[DFT-r2SCAN] hexagonal Hf5Al4 in No. 193: density of states within about 0.4 eV of the Fermi level = 0.737 states/eV per atom
[HSEsol] BeZnSnGeP4 in Aem2: calculated band gap = 1.13 eV
[r2SCAN+rVV10] triclinic C6H6Cl6FeO9Ru2 in No. 2, pressurized to 1 GPa: lattice constant a = 6.559 Å, lattice constant b = 11.54 Å, lattice constant c = 12.22 Å, density = 2.630 g/cm³, mean distance to the nearest neighbour = 1.408 Å, shortest distance from H to its first shell of neighbours = 0.975 Å [experiment: C6H6Cl6FeO9Ru2 (P-1): a = 6.91, b = 11.773, c = 12.556 Å (single crystal, 120 K, single-crystal X-ray diffraction, on the paper's own axes)]
[SevenNet-l3i5 (machine-learned potential)] rhombohedral K2FeRuO6 in No. 160, uniaxial [0001] strain of -0.5%: volume = 14.6 Å³/atom
[WC] orthorhombic FeNbGe2 in No. 59, spiral order, spins rotating in 90° steps: largest spin moment on one atom = 2.244 μB, energy relative to the parallel start = 131.2 meV per Fe atom
[DFT-PBEsol] trigonal Pb5CdSe3Te3 in No. 156: volume = 29.5 Å³/atom
[DFT-r2SCAN] tetragonal Y2PdZn in No. 123: density = 6.591 g/cm³, mean distance to the nearest neighbour = 3.045 Å, lattice constant a = 3.545 Å, lattice constant c = 7.008 Å, mean distance from the Pd site to its 8 nearest neighbours = 3.031 Å
[PET-OMat-S (machine-learned potential)] Ti4FeC2N3 in R3m: bulk modulus = 270 GPa
[DFT (LDA)] rhombohedral NiCu6 in No. 166 (remark: doubtful: it includes the strain energy of another functional's geometry): formation energy = 0.06 eV/atom
[PET-OMat-S (machine-learned potential)] orthorhombic TaNbAs2 in No. 44 (remark: without LO-TO splitting): highest zone-center phonon = 271 cm-1
[SOGGA] WRu4NiAl2 in R-3m, +2.4% biaxial strain in the (10-10) plane: density of states within about 0.2 eV of the Fermi level = 0.739 states/eV per atom
[DFT-PBEsol] rhombohedral ScGaN2 in No. 166, in the InGaN2 lattice (remark: without LO-TO splitting): highest zone-center phonon = 585 cm-1
[r2SCAN+D3(BJ)] CuInBr4 in C2/m, -2.4% biaxial strain in the (100) plane: lattice constant a = 12.84 Å, lattice constant b = 3.786 Å, lattice constant c = 6.478 Å, density = 5.327 g/cm³, mean distance to the nearest neighbour = 2.638 Å, shortest distance from Cu to its first shell of neighbours = 2.637 Å
[PBEsol+D3] orthorhombic tetrafluorosilane in No. 43: calculated band gap = 7.48 eV
[DFT-PBEsol] tetragonal AgIn6Sb in No. 123: volume = 24.5 Å³/atom
[DFT-HSE06] rhombohedral Rb2KCu3P2 in No. 166: formation energy = -0.37 eV/atom
[DFT-r2SCAN] monoclinic Ag2Sb2MnSe6 in No. 5, C2 configuration, 44% heteroatomic pairs: volume = 24.0 Å³/atom
[PET-OMAD-S+D3(BJ) (machine-learned potential)] trigonal Zr5SSe9 in No. 156: volume = 22.3 Å³/atom
[DFT-r2SCAN] BaPd2S4 in P21/m, -0.8% biaxial strain in the (001) plane: volume = 22.3 Å³/atom
[r2SCAN+rVV10] monoclinic BiCrCl6 in No. 5: formation energy = -1.38 eV/atom
[rVV10] triclinic C2H7N3S2 in No. 2: volume = 9.8 Å³/atom
[SCAN+rVV10] antiperovskite Ba3SnO in No. 221, -3% (001) biaxial strain: energy relative to the unstrained cell = 17.66 meV/atom, mean in-plane stress, positive in tension = -3.043 GPa
[PBE0@PBE] AuCl3 in P21/c: calculated smallest direct gap = 3.279 eV
[BEEF-vdW] Au2AgCu2Ga2 in C2/m: density of states within about 0.2 eV of the Fermi level = 0.270 states/eV per atom
[optB88-vdW] rhombohedral Ti2V2C3N in No. 166: density of states within about 0.2 eV of the Fermi level = 0.471 states/eV per atom
[SevenNet-l3i5 (machine-learned potential)] Rb3SbF6 in R3, -1% biaxial strain in the (0001) plane: energy relative to the unstrained cell = 0.693 meV/atom, mean in-plane stress, positive in tension = -0.500 GPa
[BEEF-vdW] hexagonal Ru2Ge in No. 194: density of states within about 0.2 eV of the Fermi level = 1.310 states/eV per atom, spin polarisation near the Fermi level = -45.07 %, largest spin moment on one atom = 0.801 μB
[DFT-r2SCAN] K2PdF6 in Fm-3m: electron effective mass = 1.96 m_e
[DFT (LDA)] cubic HfMnIrGe in No. 216: lowest optical phonon at the zone centre (negative if imaginary) = 173.5 cm⁻¹
[DFT-PBEsol] tetragonal Ti5WRu4 in No. 123, pressurized to 2 GPa: volume = 14.3 Å³/atom
[DFT-PBEsol] monoclinic Sr2As2O2S3 in No. 12: formation energy = -1.52 eV/atom
[PET-OMAD-S (machine-learned potential)] Sc3Ga2Al3N8 in Cmm2: volume = 12.0 Å³/atom